Simulation summary

compound	symmetry	case	theory	remark	result	experiment
Hf3N2O3	Cmcm, #63	-	MACE-MPA-0 (machine-learned potential)	-	volume 14.2 Å3/atom	-
In2BrI	Cm	-1% biaxial strain in the (001) plane	LDA	-	electron effective mass 0.16 mₑ	-
Hf2Nb2Mo2C5	Cm, #8	-	LDA	-	calculated bandgap energy 0.00 eV	-
rutile GeO2	P42/mnm	-	rigid-ion Morse (force field)	-	GH 164.3 GPa; aggregate Young's modulus Y (VRH) 412.6 GPa; C11 435.2 GPa; C12 184.1 GPa; C13 184.5 GPa; C33 576.9 GPa	shear modulus = 150.9 GPa (rutile, 293 K, Hill average of single-crystal elastic constants, ultrasonic pulse), Young's modulus = 378 GPa (tetragonal, isotropic average), C11 = 337.2 GPa (single crystal, ultrasonics), C12 = 188.2 GPa (single crystal, ultrasonics), C13 = 187.4 GPa (single crystal, ultrasonics), C33 = 599.4 GPa (single crystal, ultrasonics)
MnFeAl2Sn2	P-4m2, #115	(001) biaxial strain, ε∥ = -3.6%, ε⊥ = 0	AM05	-	D(E) averaged from about 0.2 eV below to about 0.2 eV above EF 0.749 states/eV per atom; spin polarization near the Fermi level -62.21 %; maximum atom-resolved spin moment 1.773 μ_B; elastic strain energy 39.88 meV/atom; ⟨σ∥⟩ (tension positive) -11.63 GPa	-
ZrTi2N2O	I4mm, #107	-	MACE-MPA-0 (machine-learned potential)	-	frequency of the lowest Γ-point optical mode (negative values denote imaginary frequencies) 120.8 1/cm	-
Na2NiAlF7	Imma	+1.2% shear strain between [100] and [001]	SevenNet-0 (machine-learned potential)	-	elastic strain energy 0.154 meV/atom; shearing stress 0.335 GPa	-
CrNiF4	Cmmm, #65	-	PBE	not the ground state	calculated bandgap energy 0.00 eV	-
SrScSn2Si2	Amm2, #38	-	PBEsol	-	D(E) averaged from about 0.2 eV below to about 0.2 eV above EF 0.433 states/eV per atom	-
Bi2YLuO6	P3m1, #156	-	SevenNet-l3i5 (machine-learned potential)	-	bulk modulus 125 GPa	-
tetragonal BaTiO3	P4mm, #99	[001] axis strained by +1%, remaining dimensions unchanged	rigid-ion Morse (force field)	doubtful	elastic strain energy 0.880 meV/atom; stress along the uniaxial loading direction (positive for tension) 2.164 GPa	-
VNbO4	Cmmm	-1.5% uniaxial strain along [100]	MACE-MPA-0 (machine-learned potential)	-	volume 11.5 Å3/atom	-
Ca2PBr	P-6m2	-	LDA	-	ΔEf -1.50 eV atom⁻¹	-
FeB-type TiSi	-	(100) plane strained biaxially by +3%	PBE	-	D(E) averaged from about 0.2 eV below to about 0.2 eV above EF 0.326 states/eV per atom	-
Pt8In2Te	P4/mmm, #123	(001) plane strained biaxially by -1.5%	PBEsol	-	calculated bandgap energy 0.00 eV	-
La2NiGeO6	P4/mmm, #123	-	SCAN	doubtful	maximum atom-resolved spin moment 1.633 μ_B	-
MoIrGe	P4/nmm, #129	-	PBE	doubtful: it includes the strain energy of another functional's geometry	ΔEf -0.03 eV atom⁻¹	-
Sc3B5As8	Pm	-	revTPSS	-	calculated bandgap energy 0.00 eV	-
CaTiCl5	C2/c, #15	[001] axis strained by +1.5%, remaining dimensions unchanged	PET-OMat-S (machine-learned potential)	-	elastic strain energy 1.153 meV/atom; stress along the uniaxial loading direction (positive for tension) 0.873 GPa	-
BaZrO2Se	P4/mmm, #123	at a pressure of 2.5 GPa	PET-MAD-S 1.6 (machine-learned potential)	without LO-TO splitting	highest optical phonon frequency at Γ 358 1/cm	-
antiperovskite Cr3GaN	-	(001) plane strained biaxially by -1.2%	r²SCAN	-	frequency of the lowest Γ-point optical mode (negative values denote imaginary frequencies) 68.17 1/cm	-
CsRbCl2	P-3m1	+2% biaxial strain in the (0001) plane	PBEsol	-	frequency of the lowest Γ-point optical mode (negative values denote imaginary frequencies) 43.09 1/cm; ⟨ε∞⟩ 2.433	-
MnFeTa2O8	Cm, #8	-	PBE+U	-	ΔEf -2.71 eV atom⁻¹	-
ScInN2	P3m1	-	PBE	-	volume 15.3 Å3/atom	-